Calculated properties

SevenNet-l3i5 (machine-learned potential) run on BAlAsBi in P3m1 finished: volume = 22.7 Å³/atom
LDA run on In2PSb in P3m1, biaxially strained by +0.5% in the (0001) plane finished: volume = 29.3 Å³/atom
PET-OMat-S (machine-learned potential) run on Ni2PtNbSi4 in Pm finished: volume = 14.4 Å³/atom
r²SCAN run on Ge3SiO8 in R-3 finished: volume = 8.3 Å³/atom
r²SCAN run on ZrTiGe2 in Cmmm, 5 GPa finished: volume = 17.0 Å³/atom
GGA-PBE run on zirconium nitride in P-6m2 finished: volume = 12.4 Å³/atom; vs experiment: ZrN (Fm-3m): volume 11.99 Å³/atom (diffraction)
GGA-PBE run on alpha-aluminum fluoride in R-3c finished: volume = 11.6 Å³/atom; vs experiment: volume 10.92 Å³/atom (diffraction)
GGA-PBE run on AlIn2YN4 in I-4m2 finished: volume = 12.5 Å³/atom